Benchmark for perovskite GdTiO3

### Curie temperature
| source | value | notes |
|---|---|---|
| r²SCAN | 172 K | calculated |
| expt. | 33 K | GdFeO3 type |
| expt. | 34 K | ferrimagnetic |
| expt. | 32 K | on a bulk sample |

### Net moment
| source | value | notes |
|---|---|---|
| PBE+U | 1.2 μB/atom | calculated |
| PBEsol+U+SOC | 1.404 μB/atom | calculated |
| r2SCAN+U | 1.2 μB/atom | calculated |
| r2SCAN+rVV10 | 1.2 μB/atom | calculated |
| HSE06 | 1.2 μB/atom | calculated |
| PBE | 1.2 μB/atom | calculated |
| r²SCAN | 1.2 μB/atom | calculated |
| expt. | 1.216 μB | saturation moment per atom, single crystal, 5 K, vibrating-sample magnetometry at 9 T |
| expt. | 1.2 μB/atom | by magnetometry, on a single crystal |
| expt. | 1.16 μB | saturation moment per atom, at high field, magnetization |